Simulation summary

## CdInBr3 [Pnma], (001) surface
r²SCAN+rVV10 results
γ_surf: 0.2 J m⁻²

## Li2PbGeS4 [I-42m]
optB86b-vdW results
magnetic moment per atom: 0.0 Bohr magnetons per atom

## In1 S3 Sm1(010) slab [Pmc21]
r2SCAN meta-GGA results
remark: 4f levels left out
ionisation energy: 6.7 eV

## Cu1 In16 O32 Zn7 [P-43m]
r²SCANh results
remark: the magnetic order is undecided
largest atomic magnetic moment: 0.77 Bohr magnetons
magnetization: 0.02 T

## Fe3Al3Si2 [P-1], (10-1) surface
RPBE results
ΔE_ads of undissociated N2 at the RPBE level: -0.87 eV

## monazite HoPO4(110) slab
r2SCAN meta-GGA results
γ_surf: 0.6 J m⁻²

## Al1 N1 Y3(100) slab [Pm-3m]
r²SCAN+rVV10 results
γ_surf: 1.4 J m⁻²

## Nb2 Ru3 Ta1(100) slab [Pmma]
r2SCAN meta-GGA results
γ_surf: 2.2 J m⁻²

## As1 Mo2 Ni1 [C2/m]
r2SCAN meta-GGA results
B_0: 234 GPa

## Pd2Cu5 [C2/c], (51-1) surface
r2SCAN meta-GGA results
γ_surf: 1.6 J m⁻²

## ZnTa2O6 [Pbcn]
HSE06 hybrid DFT results
atomic volume: 11 Å³ per atom
experiment: volume = 11.32 Å³/atom (diffraction)

## Mg2 Se1 Te1 [R3m], Si incorporated on the Se sublattice
r²SCAN+rVV10, against HSE06's band edges results
donor ionisation energy (E_C − E_D): 1.79 eV
acceptor level above the VBM: 1.18 eV
ionization energy of the deepest defect level, measured from the nearer band edge: 1.18 eV
defect emission peak energy: 0.06 eV
defect capture barrier E_b (classical): 0.00 eV

## Cr1 Cu8 Nb4 O32 Sr8 Y3 [Cm]
r²SCAN+U results
remark: the magnetic order is undecided
magnetic moment per atom: 0.1 Bohr magnetons per atom

## Np1 Ru6 Sc5(010) slab [Cmmm]
r2SCAN meta-GGA results
remark: on (010), with the saddle 0.73 eV below the gas
r2SCAN activation energy for H2O dissociation from the gas phase: 0.00 eV

## Ba7Bi4O [C2/m], interstitial H
r²SCAN+rVV10, against HSE06's band edges results
ionization energy of the deepest defect level, measured from the nearer band edge: 0.27 eV
donor ionisation energy (E_C − E_D): 0.27 eV
acceptor level above the VBM: 1.05 eV
formation energy of interstitial H⁺ with the Fermi level at the valence band maximum: -0.45 eV

## Ag16AuIn15Te24Se8 [P1]
r²SCAN+rVV10 results
B_0: 47 GPa

## La3 Pt2 Zn3(021) slab [Cmcm]
r2SCAN meta-GGA results
γ_surf: 0.9 J m⁻²

## Zn2SiO4-III
G0W0 from r²SCAN (with r²SCAN's spin-orbit coupling added) results
calculated direct QP gap (G₀W₀+SOC): 5.84 eV
calculated minimum direct gap minus fundamental gap from G0W0 with spin-orbit coupling: 0.00 eV

## Be1 Ge1 Sb2 [I-42d]
r2SCAN meta-GGA results
modulus of elasticity in shear: 41 GPa
Young modulus: 100 GPa

## Hg1 Se4 Te1 Zn4(100) slab [Imm2]
r2SCAN meta-GGA results
γ_surf: 0.3 J m⁻²

## pseudobrookite-type MgTi2O5
r2SCAN meta-GGA results
ion-clamped dielectric constant (r²SCAN): 4.70

## As4 Cd2 Si1 Sn1 [I-4]
r²SCAN+rVV10, quasi-harmonic to first order results
direction-averaged linear expansion coefficient α_L(300 K) computed with the r2SCAN functional: 5.2 ppm/°C
mean α_L (r²SCAN, 300–1000 K): 5.7 ppm/°C
average Grüneisen parameter at 300 K (r2SCAN): 0.66
α_V B_T (300 K, r²SCAN): 0.99 MPa/K
linear thermal expansion coefficient along the a axis at 300 K (r2SCAN): 6.9 ppm/°C
linear thermal expansion coefficient along the b axis at 300 K (r2SCAN): 6.9 ppm/°C

## CdI2-type RhTe2
r2SCAN meta-GGA results
atomic volume: 25 Å³ per atom
experiment: RhTe2 (Pa-3): volume = 22.27 Å³/atom (diffraction)

## Ga2 Lu1 Ni1(010) slab [Cmcm]
RPBE results
ΔE_ads of undissociated CO2 at the RPBE level: -1.47 eV